Compound; Space group; Method; Remark; Result; measured
TiIn; Pmma; LDA; doubtful: it includes the strain energy of another functional's geometry; ΔEf -0.17 eV atom⁻¹; -
Mo₄C₃; R3m; PET-OMat-S (machine-learned potential); -; "Voigt–Reuss–Hill shear modulus 111.2 GPa; Hill Young's modulus EH 294.3 GPa; elastic stiffness coefficient c11 427.2 GPa; elastic stiffness coefficient c12 174.0 GPa; elastic stiffness coefficient c13 208.9 GPa; elastic stiffness coefficient c33 462.7 GPa"; -
BaCaZn₂Sn₂; P3̄m1; AM05; doubtful: it relaxed to a cell whose proportions differ from the given one's by over 8%; DOS within ~0.2 eV of EF 0.220 states/eV per atom; -
HfSe₂; Pbca; DD-RSH-CAM; -; computed direct gap Eg,dir 1.522 eV; HfSe2 (1T, P-3m1): smallest direct gap 2.02 eV (reflectivity)